[r²SCAN+D3(BJ)-ATM+SOC] Ne (#223): calculated smallest valence-to-conduction band gap at the same k-point = 12.97 eV [experimental value: Ne (solid, Fm-3m): band gap = 21.69 eV (0 K)]
[r²SCAN0] In3Al2P3Sb2 (#160), on the lattice of In3Al2P3As2: calculated smallest valence-to-conduction band gap at the same k-point = 1.343 eV
[HISS] AuRhS2 (#166): calculated smallest valence-to-conduction band gap at the same k-point = 3.104 eV, hole effective mass (harmonic mean over directions) = 0.912 m0, arithmetic mean of the Voigt and Reuss shear moduli = 41.94 GPa, Young's modulus (Voigt–Reuss–Hill average) = 112.9 GPa, elastic constant C11 = 165.6 GPa, elastic constant C12 = 65.23 GPa
[r²SCANh+SOC] BaCaBeSb2 (#36), at 1.5 GPa: calculated smallest valence-to-conduction band gap at the same k-point = 0.866 eV
[mTASK] Ba4SeTe3 (#47): calculated smallest valence-to-conduction band gap at the same k-point = 3.487 eV
[AM05] α-PbO2-type GeO2 (#60): calculated smallest valence-to-conduction band gap at the same k-point = 1.348 eV [experimental value: GeO2 (rutile, P42/mnm): band gap = 4.6 eV (single crystal, spectroscopic ellipsometry)]
[HSE06 hybrid DFT] orthorhombic BaSi2 (Pnma), +1% uniaxial strain along [001]: calculated smallest valence-to-conduction band gap at the same k-point = 1.486 eV [experimental value: BaSi2 (Pnma): smallest direct gap = 1.39 eV (film, 500 nm, 295 K, direct absorption edge from photocurrent spectrum)]
[r2SCAN meta-GGA] Cs2SnS2O8 (R-3m): calculated smallest valence-to-conduction band gap at the same k-point = 4.431 eV